[BEEF-vdW] tetragonal Bi2O2Se (bismuth oxyselenide) [I4/mmm, tetragonal]: computed bandgap energy = 0.42 eV
[GW (G₀W₀@r2SCAN)] monoclinic MoSSe [Cm, monoclinic], +2.25% biaxial strain in the (100) plane: computed bandgap energy = 1.02 eV; vs experiment: MoSSe (P3m1): optical gap = 1.78 eV (film, 1 layer, 0 K, photoluminescence of the neutral exciton)
[HSE06] hexagonal LaCuSn [P63mc, hexagonal] (remark: doubtful): computed bandgap energy = 0.00 eV
[r2SCAN+D3(BJ)] tetragonal MoOCl4 (molybdenum oxide tetrachloride) [I4, tetragonal]: computed bandgap energy = 1.48 eV
[LDA] cubic aluminium nitride [F-43m, cubic], -1.5% uniaxial strain along [111]: computed bandgap energy = 3.14 eV; vs experiment: unstrained AlN (zincblende, F-43m): band gap = 5.34 eV
[HSE06] tetragonal Rb2BaSrSb2 [P-4m2, tetragonal]: computed bandgap energy = 1.46 eV
[MVS] trigonal elemental selenium [P3121, trigonal], +3% uniaxial strain along [0001]: computed bandgap energy = 1.22 eV; vs experiment: unstrained Se (P3121): band gap = 1.74 eV
[r2SCAN+SOC] AgCuZn2 [Pmmn], on the lattice of PdCuZn2: computed bandgap energy = 0.00 eV
[rSCAN] Pd2Si [P-62m]: computed bandgap energy = 0.00 eV; vs experiment: band gap = 0 eV (a metal, no gap)
[r2SCAN+SOC] tetragonal Zr3HfCN3 [P4mm, tetragonal]: computed bandgap energy = 0.00 eV
[LDA] NiAs-type aluminium arsenide: computed bandgap energy = 0.00 eV; vs experiment: AlAs (F-43m): band gap = 2.15 eV (300 K)
[r2SCAN+rVV10] orthorhombic Cu2HgPbSe2Te2 [Fmm2, orthorhombic]: computed bandgap energy = 0.00 eV
[r2SCAN] trigonal In2NAs [P3m1, trigonal]: computed bandgap energy = 0.00 eV
[LDA] triclinic BaSiTe3 [P-1, triclinic]: computed bandgap energy = 0.73 eV
[HSE06+D3(BJ)] orthorhombic VNO2F6 [Cmmm, orthorhombic], at 2 GPa: computed bandgap energy = 5.19 eV
[HSE06] tetragonal Mg3Ag2In [P4/mmm, tetragonal] (remark: doubtful: it relaxed to a cell whose proportions differ from the given one's by over 8%): computed bandgap energy = 0.00 eV
[r2SCAN+rVV10] monoclinic In4O5Te [C2/m, monoclinic]: computed bandgap energy = 0.00 eV
[TM] Au2InGaSe2Te2 [C2]: computed bandgap energy = 0.24 eV
[HSE12s+SOC] tetragonal W2Rh2CuAl3 [P4mm, tetragonal], on the lattice of W2Ag2CuAl3: computed bandgap energy = 0.00 eV
[MS1] rhombohedral Cs2SrSe2O8 [R-3m, rhombohedral]: computed bandgap energy = 4.47 eV
[MS-B86bl] trigonal TiZr2MoN4 [P3m1, trigonal], on the lattice of TiNb2MoN4: computed bandgap energy = 0.00 eV
[HSE06] trigonal Pb4Zn2SeTe5 [P3m1, trigonal]: computed bandgap energy = 0.00 eV
[HISS] delta-tungsten mononitride [P-6m2, hexagonal]: computed bandgap energy = 0.00 eV
[evGW0@r2SCAN] orthorhombic Cd2HgMgSe4 [Pmm2, orthorhombic]: computed bandgap energy = 1.46 eV